| crystal | space group | case | theory | atomic volume [Å³/atom] | lab value |
|---|---|---|---|---|---|
| α-NaFeO2-type LiInSe2 | R-3m | - | DFT (r2SCAN) | 21.7 | - |
| PdRuSi2 | P2_1 | - | DFT-PBEsol | 13.1 | - |
| MgO | Fm-3m | +2.4% biaxial strain in the (111) plane | RPBE | 10.5 | unstrained MgO (Fm-3m): volume = 9.33 Å³/atom (298 K, diffraction) |
| GaIn7Te4Se4 | Pm | -1% uniaxial strain parallel to [100] | rev-vdW-DF2 | 32.3 | - |
| BiTl | R-3m | - | DFT-PBEsol | 29.8 | - |
| rock salt YSe | Fm-3m | - | PET-OMAD-S (machine-learned potential) | 23.0 | volume = 23.76 Å³/atom (diffraction) |
| Al4AsN3 | P-43m | - | SevenNet-0 (machine-learned potential) | 13.5 | - |
| CuAl2Co5 | P3m1 | - | EAM (force field) | 12.3 | - |
| HfSiO4 | I-4m2 | - | DFT-PBEsol | 11.2 | HfSiO4 (I41/amd): volume = 10.73 Å³/atom (diffraction) |
| AlFe3 | Fm-3m | at 5 gigapascals | PET-OMat-S (machine-learned potential) | 11.2 | - |
| LaGa2 | P6/mmm | +1% biaxial strain in the (0001) plane | DFT (r2SCAN) | 24.2 | unstrained LaGa2 (P6/mmm): volume = 23.71 Å³/atom (diffraction) |
| β-GaN | - | - | RPBE | 12.0 | GaN (P63mc): volume = 11.52 Å³/atom (diffraction) |
| Sn3CuAg2 | P6_3/mmc | - | DFT (r2SCAN) | 21.6 | - |
| Ga2NiLi | Fm-3m | - | DFT-PBEsol | 12.4 | - |
| Pb2SSe | Pmmn | at 1.5 gigapascals | rVV10 | 28.1 | - |
| Zr2SrBaO6 | P4/mmm | - | PET-OMat-S (machine-learned potential) | 14.9 | - |
| wurtzite BeO | P63mc | - | SevenNet-l3i5+D3(BJ) (machine-learned potential) | 6.8 | volume = 6.90 Å³/atom (diffraction) |
| As3N5 | Imm2 | (100) plane strained biaxially by +1.2% | SevenNet-0 (machine-learned potential) | 12.3 | - |
| Ta3N5 | Imm2 | (001) plane strained biaxially by +1.5% | DFT-PBEsol | 11.6 | unstrained Ta3N5 (Cmcm): volume = 12.82 Å³/atom (diffraction) |
| Bi4GaIn3 | P-43m | - | DFT-PBEsol | 36.4 | - |
| GaAs | - | +1.5% uniaxial strain parallel to [110] | GFN1-xTB (tight binding) | 24.3 | unstrained GaAs (F-43m): volume = 22.59 Å³/atom (diffraction) |
| Sn3Ba2 | Immm | - | DFT-PBEsol | 34.6 | - |
| Cr | Im-3m | - | AM05 | 11.1 | volume = 11.99 Å³/atom (diffraction) |
| BiLiO3 | R3c | - | DFT-PBEsol | 11.6 | - |
| PbCa3 | Pm-3m | (110) plane strained biaxially by -1% | DFT (r2SCAN) | 31.6 | - |
| Ti3HfSi8 | C222 | (001) plane strained biaxially by -2.4% | DFT-PBE | 14.1 | - |
| K2SeBr6 | Fm-3m | +1% uniaxial strain parallel to [110] | DFT (LDA) | 29.1 | unstrained K2SeBr6 (Fm-3m): volume = 30.91 Å³/atom (diffraction) |
| NbTaNa2O6 | Pm | - | SevenNet-l3i5 (machine-learned potential) | 12.9 | - |
| δ-WN | - | (11-20) plane strained biaxially by -1% | DFT-PBEsol | 10.0 | unstrained WN (P-6m2): volume = 10.23 Å³/atom (diffraction) |
| CoW5 | Cmmm | at 2.5 gigapascals | MACE-MPA-0 (machine-learned potential) | 15.1 | - |
| InLi3 | Pm-3m | - | SevenNet-0 (machine-learned potential) | 18.6 | - |
| Ga5P2As2Sb | R3m | -2.4% biaxial strain in the (10-10) plane | DFT-PBE | 23.0 | - |